Simulation summary

| Formula | Symmetry | System | observed | Functional | Remark | Result |
|---|---|---|---|---|---|---|
| PdSeS | P21/c, No. 14 | - | - | PBEsol | - | unit-cell parameter a 5.702 Å; cell parameter along the b axis 7.358 Å; c-axis length 5.632 Å; mass density 6.113 g/cm^3; average nearest-neighbor distance 2.281 Å; conventional unit-cell parameter β 90.56 deg |
| SbNbSe4 | P2/m, No. 10 | - | - | PBE+D3(BJ) | - | unit-cell parameter a 5.808 Å; cell parameter along the b axis 3.665 Å; c-axis length 6.774 Å; mass density 6.113 g/cm^3; average nearest-neighbor distance 2.622 Å; conventional unit-cell parameter β 92.03 deg |
| FeCoNi | - | (010) slab, about 9 Å thick, orientation given in the ordered crystal's axes, with ruthenium in place of the outermost iron | - | PBE | - | magnetic moment 1.33 Bohr magnetons per atom |
| In3Al2BP3Sb3 | P31m, No. 157 | - | - | PET-OMat-S (machine-learned potential) | - | incompressibility 58 GPa |
| Nb5MoN6 | P-6m2 | - | - | LDA | - | formation energy per atom -1.40 eV/atom |
| Na2Li2Ba3SrH12 | P-4m2, No. 115 | - | - | SevenNet-l3i5 (machine-learned potential) | - | formation energy per atom -0.40 eV/atom |
| vacancy-ordered double perovskite Cs2SnCl6 | Fm-3m | Ba substituting for Cs, 25% Ba | undoped Cs2SnCl6 (Fm-3m): optical gap 4.66 eV (diffuse reflectance) | mBJ | - | calculated largest spacing between adjacent energy levels near the Fermi level 2.860 eV; calculated HOMO-LUMO energy gap ΔEHL 0.000 eV |
| SrCaSi | Pnma, No. 62 | (010) face, film 4.9 angstroms in thickness | - | r²SCAN | doubtful: it includes the strain energy of another functional's geometry | surface energy σ 0.62 J/m² |
| Be3ZnS2Te2 | R3m, No. 160 | (11-20) face, film 3.8 angstroms in thickness | - | r²SCAN | - | valence band maximum below the vacuum level 6.24 eV |
| Bi2Ti4O11 | C2/m, No. 12 | Sn(Bi), 1 in every 4 substituted | undoped Bi2Ti4O11 (monoclinic, C2/c): optical gap 3.24 eV (powder, UV-Vis diffuse reflectance) | HSEsol | doubtful | calculated largest spacing between adjacent energy levels near the Fermi level 1.445 eV |
| α-quartz SiO2 | P3121 | (0001) surface, 11.0 Å film | bulk SiO2 (quartz, P3121): band gap 9.0 eV (approximate) | PBEsol | - | calculated bandgap 3.66 eV |
| rock-salt NbC | Fm-3m, No. 225 | (110) face, film 11.0 angstroms in thickness | bulk NbC (NaCl type, Fm-3m): band gap 0 eV (a metal, no gap) | r²SCAN | - | calculated bandgap 0.00 eV |
| Ga2Al3PAs4 | I-4m2, No. 119 | - | - | PBEsol | without LO-TO splitting | highest Γ-point phonon frequency 423 1/cm |
| HfO2 | Pca21, No. 29 | (100) face, film 7.9 angstroms in thickness | - | HSE06@PBE | - | valence band maximum below the vacuum level 8.33 eV |
| NaBiS2 | R-3m, No. 166 | - | - | LDA | - | V/N 22.8 Å^3/atom |
| Mo2Co2Ni | I4/mmm, No. 139 | (110) face, film 7.4 angstroms in thickness | - | LDA | - | WF 4.42 eV |
| CeFeSi | P4/nmm, No. 129 | (100) face, film 4.0 angstroms in thickness | - | PBEsol | - | average nearest-neighbor distance 2.178 Å; slab thickness d between the centres of the outermost atoms 2.212 Å; shortest interatomic contact 2.133 Å |
| Si2N2O | Cmc21, No. 36 | (010) face, film 8.3 angstroms in thickness | - | PBE | - | average nearest-neighbor distance 1.663 Å; slab thickness d between the centres of the outermost atoms 7.017 Å; shortest interatomic contact 1.619 Å |
| BiSb3Te6 | - | freestanding sheet | - | HSE06 | doubtful: the run may have ended in a false, metastable or unconverged electronic or spin state | conduction band minimum below the vacuum level 4.16 eV |
| GaAlAs2 | Cm, No. 8 | (010) face, film 4.0 angstroms in thickness | - | MS2 | - | conduction band minimum below the vacuum level 3.70 eV |
| In4AlAs5 | Cm, No. 8 | - | - | r²SCAN | - | unit-cell parameter a 7.374 Å; cell parameter along the b axis 4.258 Å; c-axis length 17.57 Å |
| Cr2MoS6 | C2/m, No. 12 | freestanding sheet, 1-layer slab | - | rev-vdW-DF2 | - | WF 5.67 eV |
| Si2CGe | P3m1, No. 156 | (11-20) face, film 5.1 angstroms in thickness | - | PBEsol | - | surface energy σ 0.72 J/m² |
| PtNiCuAl2 | P3m1 | (11-20) surface, 4.1 Å film | - | PBE | - | WF 4.43 eV |